hexagonal GaInBi2O6 [P-6m2] was studied in SevenNet-0 (machine-learned potential), where its average volume per atom equals 14.8 A^3/atom.
monoclinic Al7Ag4Co [P2/m] (at 4 GPa) was studied in PET-MAD-S 1.6 (machine-learned potential), where its average volume per atom equals 15.8 A^3/atom.
orthorhombic Sn2AgAu [Imm2] was studied in PET-OMat-S (machine-learned potential), where its average volume per atom equals 24.0 A^3/atom.
rocksalt SnS [Fm-3m] was studied in DFT-r2SCAN, where its average volume per atom equals 24.4 A^3/atom. Experiment gives it a volume of 24.39 Å³/atom (diffraction).
CuPt-ordered GaInP2 (+1.5% uniaxial strain along [0001]) was studied in GFN1-xTB (tight binding), where its average volume per atom equals 24.3 A^3/atom.
In3Al3N4Sb2 [P3m1] was studied in PBE+D3(BJ), where its average volume per atom equals 16.9 A^3/atom.
Within DFT-PBE, MnP-type NiGe (-1% biaxial strain in the (010) plane) is found to have an average volume per atom of 13.6 A^3/atom. When unstrained NiGe (Pnma) is measured, the volume is 13.40 Å³/atom (diffraction).
cubic Ag2O [Pn-3m] was studied in RPBE, where its average volume per atom equals 19.6 A^3/atom. Measurements on Ag2O (Pn-3m) find a volume of 17.50 Å³/atom (diffraction).